Calculated properties

[HSE] LuNa₃O₃ (space group Pm3̄m, no. 221): computed band gap = 3.13 eV
[HSEsol] Rb2NaScCl6 (space group Fm-3m): computed band gap = 5.50 eV
[DFT-LDA] ZnMgO₂ (space group P6₃mc, no. 186): computed band gap = 1.69 eV [observed: ZnMgO2 (alloy, P63mc): band gap 4.5 eV (film)]
[r²SCAN] Sr4YSc7O16 (space group Pm), at 4 GPa: computed band gap = 4.04 eV
[RS-DDH] wurtzite GaP (space group P6₃mc, no. 186), at 0.5 GPa: computed band gap = 2.10 eV [observed: GaP (P63mc): band gap 2.19 eV (nanostructure, film, 10 K, photoluminescence excitation)]
[evGW@r²SCAN] Cd₄ZnSSe₄ (space group Imm2, no. 44), applied [100]–[010] shear of +3%: computed band gap = 1.72 eV
[HSE] Ta₂NaKO₆ (space group Fm3̄m, no. 225), biaxially strained by -4.5% in the (001) plane, cell otherwise fixed: computed band gap = 3.82 eV
[r²SCAN] Ga₂Al₂SrS₇ (space group P1̄, no. 2): computed band gap = 2.73 eV
[MS-B86bl] La2PtCuN (space group P4/mmm): computed band gap = 0.00 eV
[HSE12] Ti₂LiC (space group R3m, no. 160): computed band gap = 0.00 eV
[r²SCAN] SnPd₂Cu (space group Fm3̄m, no. 225): computed band gap = 0.00 eV
[M05-2X] BaSrAg2P2 (space group P-3m1), -2.4% biaxial strain in the (0001) plane: computed band gap = 2.42 eV
[RS-DDH] GaInSe₂ (space group P3m1, no. 156), applied [112̄0]–[0001] shear of +4.5%: computed band gap = 1.39 eV
[BEEF-vdW] Nb₂TiCN₂ (space group P3m1, no. 156): computed band gap = 0.00 eV
[HSE] WTaGe₂Si₂ (space group C2/m, no. 12): computed band gap = 0.00 eV
[r²SCANh] RbO₂Cl (space group Cmcm, no. 63), same cell size and shape as KO₂Cl: computed band gap = 3.65 eV